HSE03 gives a (001)-oriented surface of cesium sulfide Cs2S (Pnma) (15.4 Å film) a calculated VBM–CBM gap of 2.00 eV.

DFT (PBEsol) gives the (10-10) surface of wurtzite CdTe (P63mc) (15.8 Å film) a surface energy of 0.24 J/m².

DFT-LDA gives nickel incorporated on the ruthenium sublattice in Ti3Ru intermetallic (Cmcm) (1 in 8) (remark: doubtful: it includes the strain energy of another functional's geometry) a substitution energy of 0.83 eV.

HSEsol gives monoclinic NiMnLa2O6 a calculated VBM–CBM gap of 2.87 eV. In experiments on it, the band gap is 1.4 eV.